First-principles data

Crystal; Symmetry; Case; measured; Functional; Remark; Result
bismuth oxyselenide; I4/mmm, No. 139; -; volume 18.49 Å³/atom (diffraction); PET-OMAD-S (machine-learned potential); -; volume 18.2 Å³ per atom
Sr3Ti2PbO9; P-3m1, No. 164; -; -; r²SCAN+rVV10; -; hole mass (harmonic mean over directions) 1.155 m_e
AgAlTe2; I-42d; -1.6% biaxial strain in the (110) plane; unstrained AgAlTe2 (chalcopyrite, I-42d): band gap 2.27 eV (300 K); HSE06 hybrid DFT; -; calculated band gap 2.12 eV
strontium chloride; P4_2/mnm, No. 136; -; SrCl2 (Fm-3m): volume 28.30 Å³/atom (diffraction); r2SCAN meta-GGA; -; volume 33.6 Å³ per atom
AlBN2; Pmc2_1, No. 26; -; -; PET-OMAD-S (machine-learned potential); -; volume 8.0 Å³ per atom
zinc-blende boron phosphide; F-43m, No. 216; +1% uniaxial deformation along [110]; unstrained BP (F-43m): band gap 2.0 eV (298 K); B1WC; -; calculated band gap 1.96 eV
zinc-blende mercuric telluride; -; -; volume 33.85 Å³/atom (diffraction); DFT-LDA; -; volume 33.2 Å³ per atom
LaAuGa3; I4mm, No. 107; in the LaNiGa3 lattice; -; AM05; -; density of states within about 0.2 eV of the Fermi level 0.253 states/eV per atom
CsGeSbI6; P312, No. 149; -; -; optB88-vdW; doubtful: it relaxed to a cell whose proportions differ from the given one's by over 8%; volume 47.7 Å³ per atom
MgZn2C3N6; C2/m; -; -; DFT (PBEsol); doubtful: it relaxed to a cell whose proportions differ from the given one's by over 8%; bulk modulus 116 GPa
HfZr2CN2; I4mm, No. 107; -; -; PET-OMAD-S (machine-learned potential); -; bulk modulus 236 GPa
Sr3CaSiGeO8; C2, No. 5; -; -; r2SCAN meta-GGA; -; "highest zone-centre vibration of the computed cell 888.4 cm⁻¹; energy of mixing from Sr4SiGeO8 and Ca4SiGeO8 in the F222 structure 9.081 meV/atom"